Calculated properties

1. MnCo2Si [Fm-3m, no. 225], in the MnRh2Si lattice: DFT (PBEsol) net magnetic moment 1.25 μB per atom [experimental value: unstrained MnCo2Si (L2_1 full Heusler, Fm-3m): saturation moment per atom = 1.268 μB (4 K, neutron diffraction)]
2. zavaritskite (BiOF): hybrid DFT (HSE06) calculated smallest direct gap 4.276 eV [experimental value: band gap = 3.6 eV (approximate value)]
3. L10 PtFe [P4/mmm, no. 123], biaxial ε_∥ = +1.6%, (001) plane: optB88-vdW (remark: not the ground state) density of states within about 0.4 eV of the Fermi level 1.353 states/eV per atom, largest spin moment on one atom 2.926 μB [experimental value: PtFe (P4/mmm): ordered moment = 2.8 μB (for Fe, by neutron diffraction, on a bulk sample)]
4. chalcopyrite CuAlSe2 [I-42d, no. 122], biaxial ε_∥ = -1.5%, (100) plane: MS-B86bl calculated band gap 1.32 eV [experimental value: unstrained CuAlSe2 (I-42d): band gap = 2.67 eV (295 K)]
5. MoMn3Pd12 [P4/mmm, no. 123]: DFT (r2SCAN) net magnetic moment 0.91 μB per atom
6. Al2Ga3P4As [R3m]: PET-OMAD-S (machine-learned potential) formation energy -0.44 eV per atom
7. GaAl4AsSb4 [Imm2, no. 44], P = 4 GPa: PBEsol+D3(BJ) calculated smallest direct gap 0.686 eV
8. ZnV2O4 [I41/amd], at 2 GPa: hybrid DFT (HSE06) largest spin moment on one atom 1.816 μB [experimental value: ZnV2O4 (I41/amd) at ambient pressure: ordered moment = 0.65 μB (for V, 1.8 K, neutron powder diffraction)]